According to rVV10, Sn₂PbGe₅Te₂Se₆ [Cm, monoclinic] (remark: doubtful: the cell and its end members may not have kept one structure) has an energy of mixing from SnGe3TeSe3 and SnPb3TeSe3 in the Pm structure of 24.25 meV/atom.
According to DFT (LDA), the Sc₃In₂N₅(100) surface [C2/m, monoclinic] (slab thickness = 13.8 Å) has a work function of 5.40 eV.
At the TPSS level, an ultrathin sheet of HfSeS (remark: doubtful: it includes the strain energy of another functional's geometry) shows a formation energy of -1.51 eV/atom.
According to HSE06@PBE, Pb₂SSe [R3̄m, rhombohedral] has a computed band gap of 0.79 eV. In the lab, PbS0.5Se0.5 (alloy, Fm-3m) shows a band gap of 0.33 eV (300 K).
According to PBE+D3(BJ), PtTeSe [P3m1, trigonal] has a volume of 21.8 Å³/atom.
According to DFT-PBEsol, the MnFe₅(100) surface [C2/m, monoclinic] (slab thickness = 6.8 Å) has a net magnetic moment of 2.07 μB/atom.
According to DFT-r2SCAN, In3AlGaP5 [Cm] (remark: doubtful: it includes the strain energy of another functional's geometry) has an energy of mixing from In3Al2P5 and In3Ga2P5 in the Imm2 structure of 0.531 meV/atom.
According to TPSS, Ge-site P (P_Ge) (site 2 of 2) in Si₄CGe₃ [Amm2, orthorhombic] (site fraction 1/12) has a density of states within about 0.4 eV of the Fermi level of 0.127 states/eV per atom.